## trigonal ordered LiBa0.5Ca0.5Sb [No. 164]
PET-OMat-S (machine-learned potential) results
bulk modulus: 33 GPa

## orthorhombic Fe3PtMn2 [No. 65]
MACE-MPA-0 (machine-learned potential) results
bulk modulus: 120 GPa

## cubic NaTaF6 (sodium hexafluorotantalate) [No. 225]
PET-MAD-S 1.6 (machine-learned potential) results
bulk modulus: 26 GPa
expt.: bulk modulus = 14.47 GPa (high-pressure powder diffraction)

## monoclinic In2Ga2N3As [No. 6]
PET-OMAD-S (machine-learned potential) results
bulk modulus: 112 GPa

## ScRh2PtB [P4/mmm]
rev-vdW-DF2 results
bulk modulus: 208 GPa

## KTlPb2Br6 [R3]
DFT-PBEsol results
bulk modulus: 20 GPa

## tetragonal Zr2CuZn [No. 123]
hybrid DFT (HSE06) results
bulk modulus: 113 GPa

## Cd6HgSe3Te4 [R3m]
SevenNet-l3i5+D3(BJ) (machine-learned potential) results
bulk modulus: 41 GPa

## trigonal CrTiWN3 [No. 156]
PET-OMat-S (machine-learned potential) results
bulk modulus: 237 GPa

## cubic Zr3P4 [No. 220]
PET-OMat-S (machine-learned potential) results
bulk modulus: 129 GPa

## trigonal InGeGaTe3 [No. 156]
DFT-PBEsol results
bulk modulus: 50 GPa

## monoclinic Ba2Ag5LaSe5S [No. 8]
DFT-PBEsol results
bulk modulus: 53 GPa

## tetragonal NiAuSn [No. 139]
DFT-PBEsol results
bulk modulus: 130 GPa

## cubic ordered NaBr0.75I0.25 [No. 221]
DFT-PBEsol results
bulk modulus: 20 GPa

## monoclinic MoNbW2C2 [No. 6]
SevenNet-0 (machine-learned potential) results
bulk modulus: 259 GPa

## SrCu4Ag [R3m]
DFT-PBEsol results
bulk modulus: 76 GPa

## Mg2CaBN3 [P63/mmc]
SevenNet-0 (machine-learned potential) results
bulk modulus: 82 GPa

## rhombohedral LaZnGa2 [No. 166]
DFT-PBEsol results
bulk modulus: 73 GPa

## cubic ordered NbW0.5Mo0.5 [No. 225]
hybrid DFT (HSE06) results
bulk modulus: 246 GPa

## monoclinic AsSeCl [No. 11]
rVV10 results
bulk modulus: 28 GPa

## tetragonal InNi2Sn [No. 123]
PET-OMat-S (machine-learned potential) results
bulk modulus: 113 GPa

## monoclinic PbSi3C3Sn [No. 6]
PET-OMAD-S (machine-learned potential) results
remark: doubtful: it relaxed to a cell whose proportions differ from the given one's by over 8%
bulk modulus: 114 GPa

## orthorhombic ordered Ca0.75Sr0.25O [No. 65]
MACE-MPA-0 (machine-learned potential) results
bulk modulus: 102 GPa

## Sn3BiSbSe6 [P312]
DFT-PBEsol results
bulk modulus: 41 GPa